2H-AlP / HSE06@PBE / calculated minimum direct energy gap: 3.286 eV [experimental value: AlP (F-43m): smallest direct gap = 3.62 eV (experimental value from Madelung's handbook)]
C1 Cl2 N2 Sr2(0 1 0) surface (C2/m, no. 12), 8.5 Å thin film / HSE06@PBE / calculated minimum direct energy gap: 4.340 eV
tetragonal SiS2(1 1 0) surface, 9.5 Å thin film / PBE0@PBE / calculated minimum direct energy gap: 4.178 eV
Al1 H3(11-20) surface (R-3c, no. 167), 4.4 Å thin film / r2SCAN meta-GGA / calculated minimum direct energy gap: 3.740 eV [experimental value: bulk Al1 H3 (R-3c): optical gap = 3.72 eV (powder, UV-vis diffuse reflectance absorption edge)]
2H-SnS2 (P-3m1, no. 164) / HSE06@PBE / calculated minimum direct energy gap: 2.606 eV [experimental value: smallest direct gap = 2.88 eV (optical measurement)]
Ba1 F4 Sr1 (R-3m, no. 166) / DFT (PBEsol) / calculated minimum direct energy gap: 6.449 eV
NaBiS2 (Fdd2) / HSE06@PBE / calculated minimum direct energy gap: 1.746 eV [experimental value: NaBiS2 (alloy, Fm-3m): band gap = 1.4 eV (nanostructure, optical absorption)]
Mg1 Te3(1 0 0) surface (P-421m, no. 113), 3.9 Å thin film / HSE06 hybrid DFT / calculated minimum direct energy gap: 1.770 eV
3R-MoS2 (R3m, no. 160) / DFT (PBE) / calculated minimum direct energy gap: 1.704 eV
SnSi2CGe2 (P3m1), (11-20) surface, 3.8 Å film / DFT-LDA / calculated minimum direct energy gap: 0.820 eV
zinc-blende InP(1 1 0) surface, 6.2 Å thin film / HSEsol / calculated minimum direct energy gap: 1.690 eV [experimental value: bulk InP (sphalerite, F-43m): band gap = 1.35 eV (at Γ)]
MgZnSe2 (R-3m), (10-10) surface, 5.5 Å film / HSEsol / calculated minimum direct energy gap: 1.920 eV
S1 Se1 Zn2(10-10) surface (P63mc, no. 186), 6.8 Å thin film / HSEsol / calculated minimum direct energy gap: 2.607 eV
BiSeI (Pnma) / HSE06 hybrid DFT / calculated minimum direct energy gap: 2.268 eV [experimental value: BiSeI (Pnma): smallest direct gap = 1.39 eV (film, room-temperature photoluminescence peak)]
Bi1 Sb1 Sn1 Te4 (C2/m, no. 12), ultrathin sheet, 2 layers thick / r2SCAN+rVV10 / calculated minimum direct energy gap: 0.640 eV
Mg2Zn2STe3 (Cm), (010) surface, 6.4 Å film / DFT (PBEsol) / calculated minimum direct energy gap: 2.112 eV